## BAlP₂ (P3m1)
MACE-MPA-0+D3(BJ) (machine-learned potential) results
volume: 15.2 Å³/atom

## Pb₃ZrTi₂O₉ (Pm)
SevenNet-l3i5 (machine-learned potential) results
volume: 14.5 Å³/atom

## Pb₃SnTi₂O₉ (P4/mmm)
PBEsol results
volume: 12.5 Å³/atom

## CaF2-type NiSi₂, at 6 gigapascals
SevenNet-0 (machine-learned potential) results
volume: 12.9 Å³/atom
experimental value: NiSi2 (Fm-3m) at ambient pressure: volume = 13.17 Å³/atom (diffraction)

## TiBi (Fm3̄m)
MACE-MPA-0 (machine-learned potential) results
volume: 23.4 Å³/atom

## ordered AgTa₀.₅Nb₀.₅O₃ (R3)
PBEsol results
volume: 12.0 Å³/atom

## ordered W₀.₅Mo₀.₅Te₂ (Cm)
PET-OMat-S+D3(BJ) (machine-learned potential) results
volume: 24.4 Å³/atom

## ordered Ge₀.₉Si₀.₁ (R3m)
PET-OMAD-S (machine-learned potential) results
volume: 22.5 Å³/atom

## ordered W₁.₅Mo₀.₅Ru (Amm2), at 4 gigapascals
PBEsol results
volume: 14.8 Å³/atom

## B1 InN, +1.6% uniaxial strain parallel to [001]
MACE-MPA-0 (machine-learned potential) results
volume: 13.0 Å³/atom
experimental value: unstrained InN (P63mc): volume = 15.39 Å³/atom (diffraction)

## MnOTe (Imm2)
PBEsol results
volume: 18.9 Å³/atom

## NaCl-type CuBr
GFN1-xTB (tight binding) results
volume: 19.9 Å³/atom
experimental value: CuBr (F-43m): volume = 23.03 Å³/atom (diffraction)